DFT results

DFT-PBE predicts that ordered Sn₀.₅Si₀.₅ [Pmma] (remark: without LO-TO splitting) has an ω_max(Γ) of 387 1/cm.
DFT (LDA) gives zincite (zinc oxide) (remark: without LO-TO splitting) an ω_max(Γ) of 553 1/cm. Experiment gives ZnO (P63mc) a highest zone-centre phonon of 552 cm⁻¹ (the silent B1 mode, at 10 K, by inelastic neutron scattering, on a single crystal).